Calculated properties

When ordered Si$_{2.5}$Ge$_{0.5}$C$_2$ [I-4m2] is calculated with rev-vdW-DF2, the electronic density of states near the Fermi level (within about 0.4 eV) is 0.151 states/eV per atom.
We ran MEAM (force field) on the (110) surface of L10 CoNi [P4/mmm] (5.1 Å film) and found that its surface energy σ is 1.98 J/m^2.
When a (1 0 0)-oriented Hf$_4$ZnSi surface [I422] (13.2 Å thick film) is calculated with PET-OMAD-S (machine-learned potential), the surface energy σ is 2.26 J/m^2.
We ran PBE+D3(BJ) on ZrSe$_3$ (zirconium triselenide) [P2$_1$/m] and found that its unit-cell edge length a is 5.346 Å, its lattice parameter b is 3.721 Å, its lattice constant c is 9.326 Å, its density is 5.925 g/cm3, its average nearest-neighbor distance is 2.559 Å and its lattice angle β of the conventional cell is 97.41 °. When ZrSe3 (P21/m) is measured, a = 5.415, b = 3.753, c = 9.473 Å (295 K, powder X-ray diffraction, on the paper's own axes).